cubic SrTiO3 [Pm-3m], +1% uniaxial strain along [111] | rev-vdW-DF2 | volume: 12.2 Å3/atom; vs measured: unstrained SrTiO3 (Pm-3m): volume = 11.91 Å³/atom (diffraction)
Si2GeO6 [C222], -2% biaxial strain in the (100) plane | SevenNet-0 (machine-learned potential) | energy relative to the unstrained structure: 6.208 meV/atom | mean in-plane stress σ_∥ (positive = tensile): -3.325 GPa
PTaO4 [Cmmm] | DFT-PBE (remark: without LO-TO splitting) | ω_max(Γ): 629 cm^-1
BaPbSn2O6 [Amm2], (001) plane strained biaxially by +3% | DFT-PBE | energy relative to the unstrained structure: 19.38 meV/atom | mean in-plane stress σ_∥ (positive = tensile): 6.973 GPa
Gd2Au2GaBi [P-6m2] | SevenNet-0 (machine-learned potential) | formation energy per atom: -0.73 eV/atom
Pt8Ge3Si [Pmm2] | AM05 (remark: doubtful: it includes the strain energy of another functional's geometry) | formation energy per atom: -0.30 eV/atom
ordered Ti0.5Zr0.5O2 [Cmmm], lattice fixed to that of HfZrO4 | DFT-PBEsol | calculated smallest valence-to-conduction band gap at the same k-point: 2.064 eV; vs measured: unstrained Ti0.5Zr0.5O2 (alloy, Pbcn): band gap = 3.65 eV (diffuse reflectance at room temperature)
Bi3SbS6, sheet | DFT-PBE (remark: doubtful) | conduction band minimum below the vacuum level: 5.25 eV
MoSeTe [R3m] | PBE+D3(BJ) | bulk modulus: 53 GPa
ScGeBi3Se7 [P3m1], shear strain of +5.4% between the [0001] and [11-20] directions | r²SCAN+rVV10 | mean nearest-neighbor separation: 2.787 Å | distance from germanium to the closest atom in its first coordination shell: 2.789 Å | longest Ge–X distance (X = first-shell neighbor): 2.849 Å
ordered Cd0.5Hg0.5Se [P3m1], (11-20) plane strained biaxially by -1.5% | DFT-PBEsol | lowest Γ-point phonon frequency excluding acoustic modes (imaginary reported as negative): 23.65 cm^-1
α-LiFeO2-type lithium indate, (001) plane strained biaxially by -1.5% | DFT-PBEsol (remark: without LO-TO splitting) | ω_max(Γ): 587 cm^-1
B2 AuCd | revPBE | near-Fermi-level density of states (DOS, window half-width ≈ 0.2 eV): 0.248 states/eV per atom | average Fermi velocity: 15.38 10⁵ m/s
BAl3N4 [Cm] | DFT (LDA) | hole conductivity effective mass (directional harmonic mean): 0.845 m0
BiVC2 [R3m] | PBE+D3(BJ) | lowest Γ-point phonon frequency excluding acoustic modes (imaginary reported as negative): 82.15 cm^-1
Ta3W2C5 [C2/m] | DFT-r2SCAN | theoretical density: 14.80 g cm⁻³ | mean nearest-neighbor separation: 2.167 Å | unit-cell parameter a: 9.907 Å | unit cell dimension b: 4.416 Å | c-axis lattice parameter: 7.000 Å | conventional unit-cell parameter β: 134.7 deg
GeSi3O8 [C2/m] | DFT-r2SCAN | lowest Γ-point phonon frequency excluding acoustic modes (imaginary reported as negative): 215.5 cm^-1 | average ε_∞: 3.427 | polarization-averaged long-wavelength refractive index: 1.851
Si6C5Ge [P31m] | DFT (LDA) | formation energy per atom: -0.02 eV/atom
Sn2Ge2SeTe3 [Cm], +0.75% uniaxial strain along [001] | HSE06@PBE | calculated smallest valence-to-conduction band gap at the same k-point: 0.731 eV
L12 ScPd3 [Pm-3m] | SevenNet-0 (machine-learned potential) | volume: 16.2 Å3/atom; vs measured: volume = 15.63 Å³/atom (diffraction)
ordered Sn0.5Si0.5O2 [P2], 4.5 GPa | HSE06@PBE | calculated VBM–CBM gap: 3.99 eV
Ba2Sn2Se3Te3 [Cm] | MACE-MPA-0 (machine-learned potential) (remark: doubtful: it relaxed to a cell whose proportions differ from the given one's by over 8%; without LO-TO splitting) | ω_max(Γ): 204 cm^-1
GeSc2Se2Te2 [I-4m2], +1.5% uniaxial strain along [100] | DFT-PBE | energy relative to the unstrained structure: 1.901 meV/atom | uniaxial stress (+ tensile, − compressive): 1.652 GPa
zinc-blende ZnSe, (111) plane strained biaxially by -1% | GW (G0W0 from LDA) | calculated smallest valence-to-conduction band gap at the same k-point: 1.858 eV; vs measured: unstrained ZnSe (F-43m): band gap = 2.58 eV (298 K)